Calculations on Be2 C2 Si1 in P-4m2 with r2SCAN yield a bulk modulus B0 of 218 GPa.

With r2SCAN+U, we obtain for Cu1 Ge4 O12 Y2 in P-1 a bulk modulus B0 of 102 GPa.

With r2SCAN, we obtain for Ca1 Co2 Si2 in I4/mmm a bulk modulus B0 of 120 GPa.

Calculations on calcite-type SrCO3 in R-3c with r2SCAN yield a bulk modulus B0 of 69 GPa. Experimentally, SrCO3 (strontianite (aragonite type), Pnma) has a bulk modulus of 59 GPa (single crystal, 298 K, adiabatic, aggregate from single-crystal stiffnesses, Brillouin spectroscopy).

With r2SCAN, we obtain for Ag2 Hg1 S3 Se1 Si1 in P1 (no spin) a bulk modulus B0 of 40 GPa.

With r2SCAN, we obtain for Ca3 La1 Ni2 in C2/m a bulk modulus B0 of 26 GPa.

With r2SCAN+rVV10, we obtain for Li1 Rb2 S4 V1 in Fddd a bulk modulus B0 of 19 GPa.

With r2SCAN, we obtain for Ca3 O4 Sr1 in R-3m a bulk modulus B0 of 110 GPa.

Calculations on B1 Ge3 Hf5 in P63/mcm with r2SCAN yield a bulk modulus B0 of 148 GPa.

With r2SCAN+U, we obtain for Bi4 O11 V2 in P21/c a bulk modulus B0 of 49 GPa.

Calculations on Sc2TeSe2 in Fddd with r2SCAN yield a bulk modulus B0 of 49 GPa.

With r2SCAN+rVV10, we obtain for Bi2 O2 Sr5 in P4/mmm a bulk modulus B0 of 48 GPa.

Calculations on Al1 N1 O1 Zn1 in Pmc21 with r2SCAN yield a bulk modulus B0 of 172 GPa.

With r2SCAN+U, we obtain for TaVO4 in I41md a bulk modulus B0 of 231 GPa.

With r2SCAN+U, we obtain for beta′-MoO3 in P21/c a bulk modulus B0 of 35 GPa.

Calculations on Au1 In1 O2 in P63/mmc with r2SCAN yield a bulk modulus B0 of 140 GPa.

With r2SCAN, we obtain for ThCr2Si2-type LaCo2Si2 a bulk modulus B0 of 110 GPa.

With r2SCAN+rVV10, we obtain for K2ZnCr4O14·2H2O in P-1 a bulk modulus B0 of 33 GPa.

With r2SCAN, we obtain for Al9 Sr5 in R-3m a bulk modulus B0 of 46 GPa.

With r2SCAN, we obtain for Ag2 B1 Ga1 S4 in I-4 a bulk modulus B0 of 81 GPa.

Calculations on Ag1 Hg2 In1 Se4 in Cm with r2SCAN+rVV10 yield a bulk modulus B0 of 45 GPa.

With r2SCAN, we obtain for As4 Ba1 Ni8 in I4/m a bulk modulus B0 of 129 GPa.

With r2SCAN+U, we obtain for orthoferrite TbFeO3 a bulk modulus B0 of 196 GPa. In experiments on it, the bulk modulus is 181 GPa (orthorhombic perovskite, powder, synchrotron XRD in diamond anvil cell).

With r2SCAN+rVV10, we obtain for As1 I1 Se1 in P21/c a bulk modulus B0 of 15 GPa.

Calculations on Co3 Er1 Ga2 in P6/mmm with r2SCAN yield a bulk modulus B0 of 137 GPa.

Calculations on Co4 Ga1 Y4 in C2/m with r2SCAN yield a bulk modulus B0 of 79 GPa.

Calculations on hexagonal InGaO3 in P63/mmc with r2SCAN+rVV10 yield a bulk modulus B0 of 202 GPa.

With r2SCAN, we obtain for Cr23C6-type Fe23B6 in Fm-3m a bulk modulus B0 of 191 GPa.

Calculations on Al1 As4 Ca3 Na3 in P63mc with r2SCAN+rVV10 yield a bulk modulus B0 of 42 GPa.

Calculations on La12Co5In in Immm with r2SCAN yield a bulk modulus B0 of 39 GPa.

With r2SCAN, we obtain for Na3LaO3 in Pm-3m a bulk modulus B0 of 79 GPa.

Calculations on C1 F1 O2 Rb1 in P21/c with r2SCAN yield a bulk modulus B0 of 12 GPa.